DFT results

compound	symmetry	system	functional	result	measured
ordered GeS0.5Se0.25Te0.25	#6	-	rev-vdW-DF2	unit-cell parameter a 4.457 angstrom; b lattice parameter 3.864 angstrom; c 10.93 angstrom; ρ 4.949 g/cm³; average nearest-neighbor distance 2.506 angstrom; conventional unit-cell parameter β 90.15 °	-
RuIr3O8	#148	-	PBEsol	unit-cell parameter a 6.877 angstrom; c 8.419 angstrom; ρ 11.64 g/cm³; average nearest-neighbor distance 1.982 angstrom	-
ScMnB2	#194	-	PBE	unit-cell parameter a 3.274 angstrom; c 9.714 angstrom	-
CdI2-type hafnium disulphide	-	(0001) biaxial strain, ε = -3%	PBE+D3(BJ)	unit-cell parameter a 3.497 angstrom; c 5.807 angstrom; ρ 6.551 g/cm³; average nearest-neighbor distance 2.519 angstrom; d_min(Hf–first shell) 2.519 angstrom; distance from hafnium to the furthest atom in its first coordination sphere 2.519 angstrom	unstrained HfS2 (P-3m1): density = 6.03 g/cm³; unstrained HfS2 (hexagonal, P-3m1): a = 3.63, c = 5.86 Å
LaYB6C6	R3m	-1% biaxial strain in the (0001) plane	PBEsol	unit-cell parameter a 6.072 angstrom; c 12.60 angstrom; ρ 4.518 g/cm³; average nearest-neighbor distance 1.662 angstrom; d_min(C–first shell) 1.516 angstrom; distance from carbon to the furthest atom in its first coordination sphere 1.605 angstrom	-
SbSBr (antimony sulfide bromide)	#62	(100) biaxial strain, ε = +1.2%	PBE+D3(BJ)	unit-cell parameter a 8.108 angstrom; b lattice parameter 3.980 angstrom; c 9.852 angstrom; ρ 4.884 g/cm³; average nearest-neighbor distance 2.659 angstrom; d_min(Sb–first shell) 2.513 angstrom	SbSBr (Pnma): a = 8.178, b = 3.934, c = 9.7 Å (diffraction, on the paper's own axes); unstrained SbSBr (Pnma): density = 4.94 g/cm³ (298 K, X-ray)
GaAlN2	Pm	-0.75% biaxial strain in the (100) plane	PBEsol	unit-cell parameter a 5.084 angstrom; b lattice parameter 2.903 angstrom; c 7.115 angstrom; ρ 5.916 g/cm³; average nearest-neighbor distance 2.042 angstrom; d_min(Ga–first shell) 2.068 angstrom	-
La2Ag3Cu3Al4	#38	[010] axis strained uniaxially by +0.8%	r2SCAN	unit-cell parameter a 8.646 angstrom; b lattice parameter 5.461 angstrom; c 9.458 angstrom; ρ 6.693 g/cm³; average nearest-neighbor distance 2.705 angstrom; d_min(Ag–first shell) 2.660 angstrom	-
ordered K0.5Na1.5Ga3	#107	(001) biaxial strain, ε = -1.5%	LDA	unit-cell parameter a 5.776 angstrom; c 13.39 angstrom; ρ 3.912 g/cm³; average nearest-neighbor distance 2.704 angstrom; d_min(Ga–first shell) 2.337 angstrom; distance from gallium to the furthest atom in its first coordination sphere 3.206 angstrom	-
ordered Hf0.5Zr0.5O2	#4	(010) biaxial strain, ε = -1.5%	PBEsol	unit-cell parameter a 4.950 angstrom; b lattice parameter 5.099 angstrom; c 5.153 angstrom; ρ 8.520 g/cm³; average nearest-neighbor distance 2.049 angstrom; d_min(Zr–first shell) 2.023 angstrom	-
rock-salt InN	Fm-3m	-	PBE	unit-cell parameter a 4.708 angstrom; ρ 8.199 g/cm³; average nearest-neighbor distance 2.354 angstrom	InN (hexagonal, P63mc): density = 6.88 g/cm³ (298 K)
orthorhombic NiGe	Pnma	at 6 GPa	PBE	unit-cell parameter a 5.343 angstrom; b lattice parameter 3.437 angstrom; c 5.744 angstrom; ρ 8.269 g/cm³; average nearest-neighbor distance 2.333 angstrom; d_min(Ni–first shell) 2.333 angstrom	NiGe (Pnma): a = 5.381, b = 3.428, c = 5.811 Å (on the paper's own axes)
AlB3N4	#156	(11-20) biaxial strain, ε = +2%	PBE	unit-cell parameter a 2.742 angstrom; c 9.156 angstrom; ρ 3.259 g/cm³; average nearest-neighbor distance 1.611 angstrom; d_min(N–first shell) 1.552 angstrom; distance from nitrogen to the furthest atom in its first coordination sphere 1.696 angstrom	-
Dy3Co6In5	#71	-	PBE	unit-cell parameter a 4.301 angstrom; b lattice parameter 9.599 angstrom; c 12.64 angstrom	-
TaVC2	P-6m2	at 3 GPa	PBEsol	unit-cell parameter a 3.013 angstrom; c 4.997 angstrom; ρ 10.81 g/cm³; average nearest-neighbor distance 2.115 angstrom	-
KZnVF7	Cmcm	-	PBE+U	unit-cell parameter a 6.411 angstrom; b lattice parameter 10.60 angstrom; c 7.941 angstrom	-